Calculated properties

Q: What does r2SCAN give for monoclinic CuPt7Ge2 in Cm?
A: The density is 16.52 g/cm³, the mean distance to the nearest neighbour is 2.497 Å, the lattice constant a is 7.924 Å, the lattice constant b is 7.755 Å, the lattice constant c is 5.513 Å and the β of the conventional cell is 110.9 °.

Task: estimate the PBEsol result for orthorhombic magnesium peroxide (MgO2) in Cmcm.
Answer: density 3.049 g/cm³, mean distance to the nearest neighbour 1.708 Å, lattice constant a 4.027 Å, lattice constant b 7.356 Å, lattice constant c 4.140 Å and mean distance from the Mg site to its 8 nearest neighbours 2.163 Å
Measurements on MgO2 (Pa-3) find a density of 3.3 g/cm³.

Task: estimate the r2SCAN result for YAlIn2N4 in P-42m.
Answer: density 5.665 g/cm³, mean distance to the nearest neighbour 2.028 Å, lattice constant a 4.951 Å, lattice constant c 4.803 Å and mean distance from the Al site to its 4 nearest neighbours 1.928 Å

Q: What does r2SCAN+D3(BJ) give for Zr2SnS3Se3 in P3m1?
A: The density is 4.851 g/cm³, the mean distance to the nearest neighbour is 2.622 Å, the lattice constant a is 3.724 Å, the lattice constant c is 18.07 Å and the mean distance from the Zr site to its 6 nearest neighbours is 2.651 Å.

Q: What does r2SCAN give for YAgSn in P-6m2?
A: The density is 7.334 g/cm³, the mean distance to the nearest neighbour is 2.896 Å, the lattice constant a is 4.691 Å, the lattice constant c is 7.498 Å and the mean distance from the Sn site to its 3 nearest neighbours is 2.781 Å.

Q: What does r2SCAN give for tetragonal Ge2C in I-4m2?
A: The density is 5.782 g/cm³, the mean distance to the nearest neighbour is 2.097 Å, the lattice constant a is 3.479 Å, the lattice constant c is 14.93 Å and the mean distance from the C site to its 4 nearest neighbours is 2.052 Å.

Q: What does HSE06 give for tetragonal ordered ZnSn0.5Ge0.5P2 in I-4?
A: The density is 4.318 g/cm³, the mean distance to the nearest neighbour is 2.374 Å, the lattice constant a is 5.571 Å, the lattice constant c is 11.05 Å and the mean distance from Zn to its 4 nearest neighbours is 2.393 Å.

Task: estimate the r2SCAN result for triclinic ordered MgSn0.75Ge0.25N2 in P1.
Answer: density 4.958 g/cm³, mean distance to the nearest neighbour 2.005 Å, lattice constant a 5.394 Å, lattice constant b 5.811 Å, lattice constant c 6.818 Å and mean distance from Ge to its 4 nearest neighbours 1.882 Å

Task: estimate the HSE06 result for orthorhombic CaB2C2 in Pnnm.
Answer: density 2.594 g/cm³, mean distance to the nearest neighbour 1.779 Å, lattice constant a 4.619 Å, lattice constant b 8.430 Å, lattice constant c 2.819 Å and mean distance from the Ca site to its 12 nearest neighbours 2.651 Å

Q: What does PBEsol give for hexagonal LuCuO2 in P6_3/mmc?
A: The density is 7.806 g/cm³, the mean distance to the nearest neighbour is 1.915 Å, the lattice constant a is 3.422 Å, the lattice constant c is 11.35 Å and the mean distance from the Lu site to its 6 nearest neighbours is 2.226 Å.

Task: estimate the r2SCAN result for cubic YZrF6 in Fm-3m (under uniaxial strain of +1.5% in the [110] direction).
Answer: density 3.108 g/cm³, mean distance to the nearest neighbour 2.108 Å, shortest distance from Zr to its first shell of neighbours 2.097 Å, longest distance from Zr to its first shell of neighbours 2.098 Å and mean transverse strain -0.806 %

Q: What does PBEsol give for NaSbN2 in R-3m?
A: The density is 5.704 g/cm³, the mean distance to the nearest neighbour is 2.250 Å, the lattice constant a is 3.176 Å, the lattice constant c is 17.27 Å and the mean distance from the Sb site to its 6 nearest neighbours is 2.156 Å.

Q: What does r2SCAN give for monoclinic HfFe5 in P2/m?
A: The density is 9.713 g/cm³, the mean distance to the nearest neighbour is 2.496 Å and the mean distance from Hf to its 8 nearest neighbours is 2.631 Å.

Q: What does r2SCAN give for CuHg2AlTe4 in I-42m?
A: The density is 6.669 g/cm³, the mean distance to the nearest neighbour is 2.666 Å, the lattice constant a is 6.267 Å, the lattice constant c is 12.71 Å and the mean distance from the Te site to its 4 nearest neighbours is 2.730 Å.

Task: estimate the r2SCAN result for triclinic ordered RbGaBr2.5Cl0.5 in P1.
Answer: density 3.408 g/cm³, mean distance to the nearest neighbour 2.571 Å, lattice constant a 7.378 Å, lattice constant b 7.393 Å, lattice constant c 8.403 Å and mean distance from Cl to its nearest neighbour 2.247 Å

Q: What does r2SCAN give for tetragonal BeGeP2 in I-42d?
A: The density is 3.414 g/cm³, the mean distance to the nearest neighbour is 2.212 Å, the lattice constant a is 5.184 Å, the lattice constant c is 10.40 Å and the mean distance from Be to its 4 nearest neighbours is 2.174 Å.

Q: What does r2SCAN give for tetragonal AgAl3As2Se2 in P-4m2?
A: The density is 4.331 g/cm³, the mean distance to the nearest neighbour is 2.464 Å, the lattice constant a is 3.991 Å, the lattice constant c is 11.95 Å and the mean distance from the Al site to its 4 nearest neighbours is 2.443 Å.

Q: What does r2SCAN give for RbPtO6I in P312?
A: The density is 5.595 g/cm³, the mean distance to the nearest neighbour is 2.030 Å, the lattice constant a is 5.189 Å, the lattice constant c is 6.408 Å and the mean distance from the Rb site to its 6 nearest neighbours is 2.868 Å.

Q: What does r2SCAN give for tetragonal Hf3Cu2Zn in P4/mmm?
A: The density is 11.80 g/cm³, the mean distance to the nearest neighbour is 2.789 Å, the lattice constant a is 3.229 Å, the lattice constant c is 9.821 Å and the mean distance from the Hf site to its first shell of neighbours is 2.958 Å.

Q: What does r2SCAN give for tetragonal LiBa4AgC2O10 in I-42m?
A: The density is 5.396 g/cm³, the mean distance to the nearest neighbour is 1.852 Å, the lattice constant a is 5.846 Å, the lattice constant c is 15.28 Å and the mean distance from the Ag site to its 4 nearest neighbours is 1.996 Å.

Q: What does HSE06 give for monoclinic tin dioxide (SnO2) in P2_1/c?
A: The density is 6.923 g/cm³, the mean distance to the nearest neighbour is 2.046 Å, the lattice constant a is 7.606 Å, the lattice constant b is 5.016 Å, the β of the conventional cell is 123.0 ° and the mean distance from the Sn site to its 4 nearest neighbours is 2.059 Å.
When SnO2 (cassiterite, P42/mnm) is measured, the density is 6.9 g/cm³ (average for mineral).

Q: What does r2SCAN give for cubic Sr6Pb2SO in Fm-3m?
A: The density is 5.197 g/cm³, the mean distance to the nearest neighbour is 2.847 Å, the lattice constant a is 10.81 Å, the mean distance from O to its 6 nearest neighbours is 2.569 Å and the mean distance from S to its 6 nearest neighbours is 2.836 Å.

Q: What does r2SCAN+D3(BJ) give for rhombohedral BiYO3 in R-3?
A: The density is 7.551 g/cm³, the mean distance to the nearest neighbour is 2.233 Å, the lattice constant a is 6.010 Å, the lattice constant c is 14.59 Å and the mean distance from the Y site to its 6 nearest neighbours is 2.287 Å.

Task: estimate the PBEsol result for orthorhombic perovskite cadmium titanate in Pnma.
Answer: density 6.361 g/cm³, mean distance to the nearest neighbour 2.017 Å, lattice constant a 5.409 Å, lattice constant b 7.605 Å, lattice constant c 5.287 Å and mean distance from the Cd site to its 8 nearest neighbours 2.455 Å
Measurements on it find a density of 6.32 g/cm³ (perovskite) and a = 5.422, b = 7.62, c = 5.307 Å (295 K, neutron powder diffraction, on the paper's own axes).